Computed values

[PBE] hcp lanthanum: density of states within about 0.2 eV of the Fermi level = 1.943 states/eV per atom
[r2SCAN] CaCu5-type YCu5 (P6/mmm): density of states within about 0.2 eV of the Fermi level = 0.483 states/eV per atom
[PBEsol] Pd (palladium), at 8 GPa: density of states within about 0.2 eV of the Fermi level = 2.034 states/eV per atom, mean Fermi velocity = 3.091 10⁵ m/s, shear modulus (Hill average) = 62.56 GPa, Young's modulus (Hill average) = 173.0 GPa, elastic constant C11 = 294.1 GPa, elastic constant C12 = 222.3 GPa [expt.: Pd (Fm-3m) at ambient pressure: shear modulus = 48.3 GPa; Pd (fcc, Fm-3m) at ambient pressure: Young's modulus = 117 GPa, C11 = 224 GPa, C12 = 171 GPa (single crystal)]
[revPBE] Ti₂W₃ (I4/mmm), with the lattice vectors of W₃Mo₂: density of states within about 0.2 eV of the Fermi level = 1.204 states/eV per atom
[PBEsol] Heusler InNi₂Zr (Fm-3m): density of states within about 0.2 eV of the Fermi level = 0.800 states/eV per atom, mean Fermi velocity = 3.301 10⁵ m/s, shear modulus (Hill average) = 60.58 GPa, Young's modulus (Hill average) = 161.0 GPa, elastic constant C11 = 212.7 GPa, elastic constant C12 = 129.1 GPa
[r2SCAN] ε-zirconium dihydride (I4/mmm), -2.4% uniaxial strain parallel to [100]: density of states within about 0.2 eV of the Fermi level = 0.235 states/eV per atom, mean Fermi velocity = 3.996 10⁵ m/s, Drude plasma energy (mean over directions) = 3.678 eV, resistivity times mean free path, ρλ (mean over directions) = 18.30 10⁻¹⁶ Ω m², energy relative to the unstrained cell = 2.502 meV/atom, uniaxial stress, positive in tension = -3.148 GPa
[RPBE] WVCP (R3m): density of states within about 0.2 eV of the Fermi level = 0.537 states/eV per atom, mean Fermi velocity = 3.349 10⁵ m/s
[r2SCAN] hexagonal close-packed elemental silver: density of states within about 0.2 eV of the Fermi level = 0.264 states/eV per atom, mean Fermi velocity = 13.82 10⁵ m/s, Drude plasma energy (mean over directions) = 9.270 eV, Drude plasma energy (in the basal plane) = 9.293 eV, Drude plasma energy (along c) = 9.224 eV, resistivity times mean free path, ρλ (mean over directions) = 8.465 10⁻¹⁶ Ω m² [expt.: Ag (Fm-3m): plasma energy = 9 eV (approximate, Drude plasma energy), plasma energy = 9.2 eV (Drude fit with constant interband permittivity), plasma energy = 9.01 eV]
[r2SCAN] D022 VAl3 (I4/mmm), +3% uniaxial strain along [110] (remark: doubtful): density of states within about 0.2 eV of the Fermi level = 0.165 states/eV per atom
[PBEsol] Ti2AlN (P63/mmc), -2.4% biaxial strain in the (0001) plane: density of states within about 0.2 eV of the Fermi level = 0.442 states/eV per atom, energy relative to the unstrained cell = 16.99 meV/atom, mean in-plane stress, positive in tension = -9.273 GPa
[PBEsol+SOC] VTiC₂ (P4/mmm): density of states within about 0.2 eV of the Fermi level = 0.407 states/eV per atom, mean Fermi velocity = 4.463 10⁵ m/s
[PBEsol] hexagonal tungsten carbide, -2.4% uniaxial strain parallel to [0001]: density of states within about 0.2 eV of the Fermi level = 0.158 states/eV per atom, mean Fermi velocity = 5.487 10⁵ m/s, Drude plasma energy (mean over directions) = 3.568 eV, Drude plasma energy (in the basal plane) = 3.827 eV, Drude plasma energy (along c) = 2.982 eV, resistivity times mean free path, ρλ (mean over directions) = 22.18 10⁻¹⁶ Ω m²
[PBEsol] NbAl (I41/amd): density of states within about 0.2 eV of the Fermi level = 0.544 states/eV per atom, mean Fermi velocity = 4.335 10⁵ m/s, shear modulus (Hill average) = 61.14 GPa, Young's modulus (Hill average) = 161.8 GPa, elastic constant C11 = 195.9 GPa, elastic constant C12 = 162.9 GPa
[r2SCAN] NaZnSb (sodium zinc antimonide) (P4/nmm), at 3 GPa: density of states within about 0.2 eV of the Fermi level = 0.054 states/eV per atom
[LDA] Re (Fm-3m): density of states within about 0.2 eV of the Fermi level = 0.838 states/eV per atom, mean Fermi velocity = 7.565 10⁵ m/s, Drude plasma energy (mean over directions) = 9.932 eV, resistivity times mean free path, ρλ (mean over directions) = 4.264 10⁻¹⁶ Ω m², energy relative to the hcp structure = 70.91 meV/atom
[r2SCAN] Al₂CuTi (P3m1): density of states within about 0.2 eV of the Fermi level = 0.718 states/eV per atom, Drude plasma energy (mean over directions) = 3.537 eV, Drude plasma energy (in the basal plane) = 3.826 eV, Drude plasma energy (along c) = 2.870 eV, resistivity times mean free path, ρλ (mean over directions) = 13.31 10⁻¹⁶ Ω m², resistivity times mean free path, ρλ (in the basal plane) = 11.57 10⁻¹⁶ Ω m²
[r2SCAN] InLi (Pm-3m), with the lattice vectors of LiAg: density of states within about 0.2 eV of the Fermi level = 0.217 states/eV per atom, mean Fermi velocity = 13.79 10⁵ m/s, Drude plasma energy (mean over directions) = 8.482 eV, resistivity times mean free path, ρλ (mean over directions) = 9.861 10⁻¹⁶ Ω m²
[r2SCAN] AlB2-type YB2 (P6/mmm): density of states within about 0.2 eV of the Fermi level = 0.286 states/eV per atom, mean Fermi velocity = 6.517 10⁵ m/s, Drude plasma energy (mean over directions) = 5.206 eV, Drude plasma energy (in the basal plane) = 5.407 eV, Drude plasma energy (along c) = 4.777 eV, resistivity times mean free path, ρλ (mean over directions) = 12.22 10⁻¹⁶ Ω m²
[PBEsol] VN (P-62m), on the lattice of TaN (remark: doubtful): density of states within about 0.2 eV of the Fermi level = 0.414 states/eV per atom
[r2SCAN] MgAgSb (F-43m), at 1.5 GPa: density of states within about 0.2 eV of the Fermi level = 0.110 states/eV per atom
[r2SCAN] hcp magnesium metal: density of states within about 0.2 eV of the Fermi level = 0.388 states/eV per atom, shear modulus (Hill average) = 22.99 GPa, Young's modulus (Hill average) = 57.80 GPa, elastic constant C11 = 70.93 GPa, elastic constant C12 = 27.24 GPa, elastic constant C13 = 21.05 GPa [expt.: shear modulus = 16.5 GPa (hcp), Young's modulus = 44.7 GPa (hexagonal, 298 K), C11 = 59.7 GPa (experimental value quoted from the AIP Handbook), C12 = 26.12 GPa (hexagonal, single crystal, 298 K), C13 = 21.7 GPa (experimental value quoted from the AIP Handbook)]
[TPSS] Al₃Ag (Pm-3m): density of states within about 0.2 eV of the Fermi level = 0.346 states/eV per atom, mean Fermi velocity = 12.86 10⁵ m/s
[LDA] BaGe₂ (barium digermanide) (P-3m1): density of states within about 0.2 eV of the Fermi level = 0.178 states/eV per atom, mean Fermi velocity = 4.379 10⁵ m/s
[AM05] fcc rubidium: density of states within about 0.2 eV of the Fermi level = 0.750 states/eV per atom, mean Fermi velocity = 7.966 10⁵ m/s, Drude plasma energy (mean over directions) = 4.301 eV, resistivity times mean free path, ρλ (mean over directions) = 22.44 10⁻¹⁶ Ω m², energy relative to the bcc structure = 29.51 meV/atom [expt.: Rb (Im-3m): plasma energy = 3.65 eV (from optical plasma edge, core polarisation neglected)]